{"compound": "Pb4AsSe3", "space_group": "Pm-3m", "method": "r²SCAN+rVV10", "magnetic moment per atom [μB per atom]": 0.06}
{"compound": "Y4C3", "space_group": "I-43d", "method": "r2SCAN meta-GGA", "magnetic moment per atom [μB per atom]": 0.00}
{"compound": "IrFe", "space_group": "Pm-3m", "method": "r2SCAN meta-GGA", "magnetic moment per atom [μB per atom]": 0.00}
{"compound": "Bi4MoTeO12", "space_group": "P21", "method": "r2SCAN meta-GGA", "magnetic moment per atom [μB per atom]": 0.00}
{"compound": "NbZrC2", "space_group": "R-3m", "method": "r2SCAN meta-GGA", "magnetic moment per atom [μB per atom]": 0.00}
{"compound": "Lu2Br5Cl", "space_group": "Pnc2", "method": "r2SCAN meta-GGA", "magnetic moment per atom [μB per atom]": 0.00}
{"compound": "ThSrAsP", "space_group": "R3m", "method": "r²SCAN+rVV10", "magnetic moment per atom [μB per atom]": 0.00}
{"compound": "Fe3Ni2", "space_group": "I4/mmm", "method": "r2SCAN meta-GGA", "remark": "the magnetic order is undecided", "magnetic moment per atom [μB per atom]": 1.94, "experiment": "Fe0.6Ni0.4 (alloy, Fm-3m): saturation moment per atom 1.78 μB (magnetisation)"}
{"compound": "MoHfLi2O6", "space_group": "R3", "method": "r²SCANh", "magnetic moment per atom [μB per atom]": 0.00}
{"compound": "Nb2SrN4", "space_group": "P2_1/c", "method": "HSE06 hybrid DFT", "magnetic moment per atom [μB per atom]": 0.00}
{"compound": "Al6ZnCo12MnZr6", "space_group": "R-3", "method": "GGA-PBEsol", "remark": "the magnetic order is undecided", "magnetic moment per atom [μB per atom]": 0.12}
{"compound": "Zr2CN", "space_group": "Fd-3m", "method": "GGA-PBEsol", "magnetic moment per atom [μB per atom]": 0.00}
{"compound": "AuPt2Zr2YSb4", "space_group": "I-42d", "method": "r2SCAN meta-GGA", "magnetic moment per atom [μB per atom]": 0.00}
{"compound": "NH4Cl", "space_group": "P-43m", "method": "rev-vdW-DF2", "magnetic moment per atom [μB per atom]": 0.00}
{"compound": "Pb5Ca", "space_group": "P4/mmm", "method": "r2SCAN meta-GGA", "magnetic moment per atom [μB per atom]": 0.00}
{"compound": "Be6Ni2Si", "space_group": "I4_1/amd", "method": "r2SCAN meta-GGA", "magnetic moment per atom [μB per atom]": 0.00}
{"compound": "Al4CO4", "space_group": "Cmc21", "method": "r2SCAN meta-GGA", "magnetic moment per atom [μB per atom]": 0.00}
{"compound": "CsRu(CN)3", "space_group": "R3m", "method": "r²SCAN+rVV10", "magnetic moment per atom [μB per atom]": 0.00}
{"compound": "Cs3PtGa2Sb3", "space_group": "P-62m", "method": "HSE06+D3", "magnetic moment per atom [μB per atom]": 0.00}
{"compound": "PbMoO4", "space_group": "I41/amd", "method": "HSE06 hybrid DFT", "magnetic moment per atom [μB per atom]": 0.00}
{"compound": "hexagonal Pd2Ge", "space_group": "P-62m", "method": "r2SCAN meta-GGA", "magnetic moment per atom [μB per atom]": 0.00}
{"compound": "Ga2Co4FeSc", "space_group": "I4_1/amd", "method": "GGA-PBEsol", "magnetic moment per atom [μB per atom]": 0.63}
{"compound": "LaSiO", "space_group": "R-3m", "method": "DFT-LDA", "magnetic moment per atom [μB per atom]": 0.00}
{"compound": "In2RhNi", "space_group": "Fm-3m", "method": "GGA-PBEsol", "magnetic moment per atom [μB per atom]": 0.00}
{"compound": "GaNi4Zr4Ge2As", "space_group": "I-42m", "method": "r2SCAN meta-GGA", "magnetic moment per atom [μB per atom]": 0.00}
{"compound": "WTiLi2O6", "space_group": "R3", "method": "r²SCANh", "magnetic moment per atom [μB per atom]": 0.00}
{"compound": "CaGe3Se4", "space_group": "Cm", "method": "B3LYP", "magnetic moment per atom [μB per atom]": 0.00}
{"compound": "CuO", "space_group": "P4/mbm", "method": "r²SCAN+U", "magnetic moment per atom [μB per atom]": 0.25}
{"compound": "LuHfAu4", "space_group": "P4/mmm", "method": "r2SCAN meta-GGA", "magnetic moment per atom [μB per atom]": 0.00}
{"compound": "AlMg2AgTe4", "space_group": "I-42m", "method": "HSE06 hybrid DFT", "magnetic moment per atom [μB per atom]": 0.00}
{"compound": "AlFe3", "space_group": "I4/mmm", "method": "r2SCAN meta-GGA", "magnetic moment per atom [μB per atom]": 1.84, "experiment": "AlFe3 (Fm-3m): saturation moment per atom 1.3 μB"}
{"compound": "In2Se3", "space_group": "Cmc2_1", "method": "r²SCAN+rVV10", "magnetic moment per atom [μB per atom]": 0.00}